First-principles data

formula	symmetry	system	theory	calculated band gap [eV]	lab value
Au2 Co2 O6 Te1	C2/m	+4.5% biaxial strain parallel to (010), zero out-of-plane strain	r²SCAN	0.21	-
La1 Mn1 P2 Ru1	F222	-	HSE	0.00	-
As1 Be2 P3 Si2	P1	P1 configuration, 58% heteroatomic pairs	MN15	2.57	-
Al4 Cd1 P4 Te1	R3m	at the lattice parameters of CdAl4P4Se	HSE	0.74	-
Y2Au6Al	C2/m	-	HSE	0.00	-
BP (boron phosphide)	P63/mmc	biaxial ε_∥ = +1.5%, (0001) plane	HSE	1.24	unstrained BP (adamantine, F-43m): band gap = 2.0 eV (300 K)
Na2FeC5N6H4O3	Pnnm	-1% biaxial strain in the (001) plane	HSE	4.03	unstrained Na2FeC5N6H4O3 (Pnnm): optical gap = 2.45 eV (single crystal, along a, 100 K, polarized absorption)
Ge1 S1 Sr3	Pm-3m	at the lattice parameters of Sr3SnS	CAM-B3LYP	1.93	-